DFT results

- triclinic Hf2Se4I3Br (P1): r²SCAN+D3(BJ)-ATM heat of formation -1.17 eV/atom
- AuAgIn4 (P4/mmm): DFT-r2SCAN heat of formation -0.19 eV/atom
- tetragonal VLuYAsO8 (I-4m2): r²SCAN+D3(BJ)-ATM heat of formation -2.96 eV/atom
- monoclinic AlGaIn3As2Sb3 (Cm): DFT-r2SCAN heat of formation -0.30 eV/atom
- rhombohedral Mg2SeTe (R-3m): DFT-PBEsol heat of formation -1.02 eV/atom
- trigonal KCsPF6 (P3m1): DFT-r2SCAN (remark: doubtful: it relaxed to a cell whose proportions differ from the given one's by over 8%) heat of formation -2.63 eV/atom
- rhombohedral Ti3ZrTe8 (R-3m): OFR2 (remark: doubtful: it includes the strain energy of another functional's geometry) heat of formation -0.81 eV/atom
- monoclinic GaBP2 (Cm): r²SCAN+D3(BJ) heat of formation -0.37 eV/atom
- triclinic SnIn2Si3O11 (P1): MS1 (remark: doubtful: it includes the strain energy of another functional's geometry) heat of formation -2.14 eV/atom
- Ge2As2S2Te3 (R3m): r²SCAN+rVV10 heat of formation -0.03 eV/atom
- cubic CdCaNaAs (F-43m): PET-OMAD-S (machine-learned potential) heat of formation -0.47 eV/atom
- tetragonal Pt8Mn (I4/mmm): DFT-r2SCAN heat of formation -0.25 eV/atom
- orthorhombic Al2LiTi3 (Cmmm): r²SCAN+SOC heat of formation -0.16 eV/atom
- orthorhombic VScB4 (Immm): SevenNet-l3i5 (machine-learned potential) heat of formation -0.77 eV/atom
- orthorhombic PbSr3Se4 (Pmmm): DFT-r2SCAN heat of formation -1.95 eV/atom
- TiZnSb (P4/nmm): DFT-HSE06 heat of formation -0.17 eV/atom
- monoclinic ZrSe2I2 (C2/m): r²SCAN+D3(BJ)-ATM heat of formation -1.19 eV/atom
- monoclinic Nb3HfTiTaSi4 (Pm): DFT-r2SCAN heat of formation -0.79 eV/atom
- Zr2TiAu (P4/mmm): WC heat of formation -0.30 eV/atom
- trigonal Ir4SO3Cl4 (P3m1): DFT (LDA) (remark: doubtful: it relaxed to a cell whose proportions differ from the given one's by over 8%) heat of formation -0.46 eV/atom
- MgMoO4 (Cmcm): vdW-DF-cx heat of formation -2.45 eV/atom; vs experimental value: MgMoO4 (C2/m): formation enthalpy = -1400 kJ/mol (298 K, Kubaschewski's thermochemical tables)
- orthorhombic SnGa2Sr3Si (Imm2): DFT-HSE06 heat of formation -0.57 eV/atom
- hexagonal AgSrSb (P63/mmc): mBEEF heat of formation -0.88 eV/atom
- orthorhombic AgV2 (Fmmm): PET-MAD-S 1.6 (machine-learned potential) heat of formation 0.16 eV/atom
- Sr2Au3Ga (Pmm2): r²SCAN+rVV10 (remark: doubtful: it includes the strain energy of another functional's geometry) heat of formation -0.74 eV/atom
- orthorhombic Al2GaScN4 (Cmmm): DFT-r2SCAN heat of formation -1.25 eV/atom
- BeHg3Te4 (P3m1): AM05 (remark: doubtful: it includes the strain energy of another functional's geometry) heat of formation -0.14 eV/atom
- Sr4MgZnAl2In4 (P1): PBEsol+D3(BJ) (remark: doubtful: it includes the strain energy of another functional's geometry) heat of formation -0.37 eV/atom
- rhombohedral ZnCd3Se4 (R3m): DFT-PBEsol heat of formation -0.58 eV/atom
- orthorhombic Ga3Al2BP6 (Pmm2): DFT-r2SCAN heat of formation -0.47 eV/atom
- CsKCd2As2 (P-3m1): DFT-PBEsol heat of formation -0.38 eV/atom
- cubic La4SbAs3 (Pm-3m): rev-vdW-DF2 (remark: doubtful: it includes the strain energy of another functional's geometry) heat of formation -1.47 eV/atom